Simulation summary

Q: What does DFT (PBEsol) give for ordered Sn0.25Ge0.25Si0.5O2 (P1)?
A: The formation energy is -2.20 eV atom⁻¹.

Task: estimate the DFT (PBEsol) result for a neutral carbon-site vacancy in Nb2CN (R-3m) (28-atom cell).
Answer: N(E) within ~0.4 eV of E_F 0.368 states/eV per atom

Q: What does PBE+D3(BJ) give for a two-dimensional crystal of BiSb5Se9 (remark: doubtful: it includes the strain energy of another functional's geometry)?
A: The alloy formation energy referenced to the corresponding Sb2Se3 and Bi2Se3 sheets is -0.068 meV/atom.

As measured, AlSb (F-43m) has a smallest direct gap of 2.3 eV.
Task: estimate the LAK result for zincblende AlSb.
Answer: calculated min. direct gap 2.052 eV

Q: What does DFT (PBEsol) give for ordered TiSi0.5Ge0.5 (Pmmm)?
A: The N(E) within ~0.4 eV of E_F is 0.653 states/eV per atom.

Task: estimate the PBE+D3(BJ) result for Zn2PBr (P3m1).
Answer: formation energy -0.41 eV atom⁻¹

Q: What does DFT (PBE) give for InAl2P3 (P3m1)?
A: The length of lattice vector a is 3.996 Å, the unit-cell parameter c is 9.806 Å, the calculated density is 3.204 g/cm³, the average nearest-neighbor distance is 2.408 Å and the minimum distance between any two atoms is 2.369 Å.

Q: What does DFT (PBE) give for the (001) facet of RuIn3 (P42/mnm) (7.4 Å film)?
A: The work function is 4.14 eV.